Simulation summary

At the PET-MAD-S 1.6 (machine-learned potential) level, Ba2CaCu2Tl2O8 in I4/mmm shows a volume per atom of 15 Å³/atom. When Ba2CaCu2Tl2O8 (I4/mmm) is measured, the volume is 14.52 Å³/atom (diffraction).
At the PBEsol level, VGe₂ in No. 62 shows an elastic Debye temperature θD of 480.7 K.